Ag3Ir2 (R-3m, no. 166)
functional: r2SCAN meta-GGA
cell volume per atom: 15.8 Å³/atom

V4Ag3CuO12 (Immm, no. 71), ε_biax = +3% in the (001) plane
functional: GGA-PBEsol
remark: doubtful: the average over energy may be far from the value at the Fermi level itself, and can even change the other way
density of states within about 0.4 eV of the Fermi energy: 0.423 states/eV per atom

In2CuAg2Pd (P3m1, no. 156)
functional: optB86b-vdW
remark: doubtful: it includes the strain energy of another functional's geometry
formation energy from the elements: -0.11 eV per atom

CaAgZnSi2 (F222), F222 order
functional: AM05
density of states within about 0.4 eV of the Fermi energy: 0.213 states/eV per atom

CrLiO2 (C2/m, no. 12), ε_biax = -1.5% in the (001) plane
functional: GGA-PBEsol
cell volume per atom: 8.3 Å³/atom
expt.: unstrained CrLiO2 (R-3m): volume = 8.76 Å³/atom (diffraction)

InSc2S (R-3m, no. 166), +3% uniaxial strain parallel to [1-100]
functional: r2SCAN meta-GGA
a-axis lattice constant: 3.648 Å
c: 22.42 Å
D_calc: 4.647 g cm⁻³
⟨dNN⟩: 2.681 Å
smallest first-neighbour distance of sulfur: 2.549 Å
longest S bond length in the first coordination shell: 2.571 Å

Pu4As3P (Pm-3m, no. 221), ε_biax = +1% in the (001) plane
functional: HSE06 hybrid DFT
calculated VBM–CBM gap: 0.00 eV

CdAgCsTe2 (I-4m2, no. 119)
functional: GGA-PBEsol
elastic constant C13: 14.90 GPa
elastic constant C33: 32.00 GPa
elastic constant C44: 0.94 GPa
median photon energy of the optical transitions: 4.130 eV
VRH Poisson's ratio: 0.399

Ta2SrPb3Se9 (P-3m1, no. 164)
functional: r2SCAN meta-GGA
orientationally averaged effective hole mass (harmonic average): 0.712 mₑ

Cu4Co (P42/m, no. 84)
functional: GGA-PBEsol
cell volume per atom: 11.2 Å³/atom

SnTe (P63/mmc, no. 194)
functional: HSE12s
density of states within about 0.2 eV of the Fermi energy: 0.109 states/eV per atom

BaPdGa6 (P4/mmm), +2% biaxial strain in the (001) plane, other dimensions held
functional: r2SCAN meta-GGA
remark: doubtful
density of states within about 0.2 eV of the Fermi energy: 0.351 states/eV per atom